DFT results

compound, symmetry, system, functional, remark, result, experiment
CdAg2SiTe4, "I-42m, #121", -, MS-PBEl, doubtful: it includes the strain energy of another functional's geometry, formation energy from the elements -0.17 eV per atom, -
KLiS, -, "(100) film, about 13 Å thick", HISS+SOC, -, computed minimum direct band gap 3.833 eV, -
W2Nb2S5Te3, "P3m1, #156", "niobium-site vanadium (site 2 of 2), 1 out of 6", r²SCAN, doubtful, net spin magnetisation per cell 0.055 μB, -
LiO2Cl, "P4_2/ncm, #138", "sheet, layer number N = 1", MVS, -, CBM effective mass 1.24 m₀, -
In3Al2GaAs3Sb3, P31m, -, HSE06, -, CBM effective mass 0.06 m₀, -
ZrRu2Sn, Fm-3m, -, rev-vdW-DF2, -, density of states N(E) averaged over approximately E_F ± 0.4 eV 0.230 states/eV per atom, -
gersdorffite-P213 (NiAsS), -, "neutral point defect S_As, periodic cell with 24 atoms", PBEsol+DMFT, -, largest long-lived d-shell local moment in the paramagnetic state 0.249 μB; max. d-shell μ_inst 1.075 μB, -
CaC6, R-3m, "Zr substituting for Ca, 1 in 8", r2SCAN+rVV10, -, density of states N(E) averaged over approximately E_F ± 0.4 eV 0.175 states/eV per atom, -
In5AgSb (100) surface, "I4mm, #107", d_slab = 4.9 Å, r²SCAN, doubtful: the cell's symmetry or starting geometry may have kept it from a lower structure, γ_surf 0.42 J m-2, -
Mn3Fe, -, "(0001) film, about 12 Å thick ({0001} on the underlying hexagonal axes), with Sn for the outermost Fe", LDA, -, density of states N(E) averaged over approximately E_F ± 0.2 eV 1.182 states/eV per atom, -
AlAuSc, "P-62c, #190", "neutral point defect v_Al, periodic cell with 36 atoms", GGA-PBEsol, -, density of states N(E) averaged over approximately E_F ± 0.4 eV 0.497 states/eV per atom, -
In2CuAgTe4, "I-42m, #121", -, SOGGA, -, VRH shear modulus G 16.92 GPa; VRH Young's modulus 45.58 GPa; C11 63.57 GPa; C12 42.79 GPa; C13 42.66 GPa; C33 62.77 GPa, -
1T-TiS2, -, "point defect Ag_Ti, 1 out of 9", LDA, doubtful: it includes the strain energy of another functional's geometry, energy of substitution 5.82 eV, -
Cu2PdPt8, "C2/m, #12", -, EAM (force field), -, minimum optical phonon frequency ω_min at the Γ point (imaginary modes negative) 75.53 cm⁻¹, -
Pt4Ta, "I4/m, #87", -, PET-MAD-S 1.6 (machine-learned potential), -, average volume per atom 15.6 A^3/atom, -
cubic K2GeF6, -, -, r²SCAN, -, formation energy from the elements -2.99 eV per atom, "K2GeF6 (P-3m1): formation enthalpy -2603 kJ/mol (at 298 K, by solution calorimetry)"
MgFeIr2, Fm-3m, "(110) surface, 4.3 Å film", SevenNet-0 (machine-learned potential), -, γ_surf 1.33 J m-2, -
Ta2W6NbMo, Amm2, -, r²SCAN, -, ρ_calc 16.76 g/cm3; ⟨d_NN⟩ 2.748 Å; unit-cell edge length a 3.196 Å; unit-cell parameter b 4.530 Å; c-axis length 22.64 Å; Mo–neighbour distance averaged over the 8 closest atoms 2.762 Å, -
Cs2TeI4 (101) surface, "I4/mmm, #139", d_slab = 12.9 Å, HISS, doubtful: it includes the strain energy of another functional's geometry, γ_surf 0.05 J m-2, -
CuNiCo4 (11-20) surface, "P3m1, #156", d_slab = 3.7 Å, vdW-DF, -, magnetic moment per atom 1.32 Bohr magnetons per atom, -
Al4Pt3MnY2, "C222, #21", -, GGA-PBEsol, -, density of states N(E) averaged over approximately E_F ± 0.4 eV 0.634 states/eV per atom; spin polarization near E_F -10.44 %; highest spin moment of any atom 2.713 μB, -
Ba2Pt6SnGe, C2/m, -, r²SCAN, -, density of states N(E) averaged over approximately E_F ± 0.4 eV 0.316 states/eV per atom, -
Mo6KS8, "R-3, #148", "point defect Cl_S (3-fold site), 1 out of 16", SOGGA, -, density of states N(E) averaged over approximately E_F ± 0.4 eV 0.524 states/eV per atom, -
Mn4CrW, "F-43m, #216", "point defect Re_W, 1 out of 4", r²SCAN, -, density of states N(E) averaged over approximately E_F ± 0.4 eV 1.233 states/eV per atom, -
AlGa9Mg2, "P4/mmm, #123", -, SCAN+rVV10, -, density of states N(E) averaged over approximately E_F ± 0.4 eV 0.354 states/eV per atom, -
TiAl3-type InPd3, "I4/mmm, #139", "point defect Ni_In, 1 out of 8", r2SCAN+rVV10, doubtful, energy of substitution 2.42 eV, -
ScIn3GaN5, R3m, -, GGA-PBEsol, -, incompressibility 145 GPa, -
RhMo2Ti2, "I4/mmm, #139", -, HSE12s, -, density of states N(E) averaged over approximately E_F ± 0.4 eV 0.323 states/eV per atom, -
AuAgPd16, "C2/m, #12", -, MS-B86bl, doubtful: it includes the strain energy of another functional's geometry, mixing enthalpy with respect to I4/mmm Pd8Au and I4/mmm Pd8Ag -0.036 meV atom⁻¹, -
MnY2AsO8 (100) surface, "I-4m2, #119", d_slab = 7.1 Å, r²SCAN, -, ionization potential (IP) 6.46 eV, -
AgIr2Mg6, "P-3m1, #164", -, MACE-MPA-0 (machine-learned potential), -, formation energy from the elements -0.28 eV per atom, -
ErAu4, I4/m, "(110) surface, 4.7 Å film", PET-OMat-S (machine-learned potential), -, γ_surf 0.83 J m-2, -